| formula | symmetry | system | observed | method | remark | top optical phonon [cm⁻¹] |
|---|---|---|---|---|---|---|
| 6H-Ba$_{4}$Ta$_{2}$O$_{9}$ | P6$_{3}$/m, #176 | - | - | GGA-PBEsol | without LO-TO splitting | 789 |
| CCl2F2 | Fdd2 | - | - | rVV10 | without LO-TO splitting | 1029 |
| lithium scandium rhodium antimonide (LiScRhSb) | F-43m, #216 | - | - | PET-MAD-S 1.6 (machine-learned potential) | without LO-TO splitting | 350 |
| lanthanum titanium indium nitride (La$_{5}$TiIn$_{2}$N$_{2}$) | I4/mmm, #139 | - | - | r²SCAN | without LO-TO splitting | 482 |
| Ti2ZrVGe2 | P-4m2 | -0.5% biaxial strain in the (001) plane | - | PET-OMat-S (machine-learned potential) | without LO-TO splitting | 324 |
| Hg3 Se2 Te1 | P3m1, #156 | - | - | r²SCAN | without LO-TO splitting | 169 |
| KSrRhH6 | F-43m | +3% biaxial strain in the (110) plane | - | r²SCAN+D3(BJ)-ATM | without LO-TO splitting | 1896 |
| C2 Hf1 Si1 | P6$_{3}$mc, #186 | - | - | GGA-PBEsol | without LO-TO splitting | 842 |
| BaLi2HfSe3S | Cm | - | - | GGA-PBEsol | without LO-TO splitting | 355 |
| Ti-Rh compound TiRh$_{2}$ | Cmmm, #65 | - | - | GGA-PBEsol | without LO-TO splitting | 282 |
| rubidium gold silicide (RbAu$_{3}$Si) | R3m, #160 | (11-20) biaxial strain, ε = +1% | - | GGA-PBEsol | without LO-TO splitting | 303 |
| copper aluminum tin selenide (CuAlSnSe$_{4}$) | I-4, #82 | - | - | GGA-PBEsol | without LO-TO splitting | 347 |
| ordered Ba$_{0.5}$Ca$_{0.5}$F | R-3m, #166 | [11-20] axis strained by +1.6%, remaining dimensions unchanged | - | SevenNet-l3i5+D3(BJ) (machine-learned potential) | without LO-TO splitting | 300 |
| Hg2CuSbS4 | I-42m | - | - | PET-OMAD-S (machine-learned potential) | without LO-TO splitting | 284 |
| HfPt2Ga | P63/mmc | on the lattice of TiPt2Ga | - | r²SCAN | without LO-TO splitting | 250 |
| 1T-SnS$_{2}$ | - | (10-10) biaxial strain, ε = +1.6% | unstrained SnS2 (P-3m1): highest zone-centre phonon 339 cm⁻¹ (single crystal, room-temperature far-infrared reflectivity) | r²SCAN+D3(BJ) | without LO-TO splitting | 342 |
| In1 S3 Sb1 | Cmc2$_{1}$, #36 | under uniaxial strain of +2.4% in the [010] direction | - | rVV10 | without LO-TO splitting | 294 |
| Ge2 Nb1 Si2 Ti3 | Pm, #6 | - | - | SevenNet-0 (machine-learned potential) | without LO-TO splitting | 336 |
| barium phosphide (Ba$_{2}$P) | Fm-3m, #225 | - | - | r²SCAN | without LO-TO splitting | 184 |
| ZnPd5Al4 | P4/mmm | - | - | PET-OMat-S (machine-learned potential) | without LO-TO splitting | 301 |
| Ba-La compound Ba$_{3}$La | Cmmm, #65 | keeping the Ba$_{3}$Sr lattice | - | r²SCAN | without LO-TO splitting | 67 |
| Cd6 S1 Se4 Te1 | P3m1, #156 | - | - | Stillinger-Weber (force field) | without LO-TO splitting | 353 |
| Pd-Pt-Au compound Pd$_{2}$PtAu | P4/mmm, #123 | - | - | PBEsol+SOC | without LO-TO splitting | 203 |
| Cd1 Ge1 Li2 S2 Se2 | C2, #5 | - | - | GGA-PBEsol | without LO-TO splitting | 395 |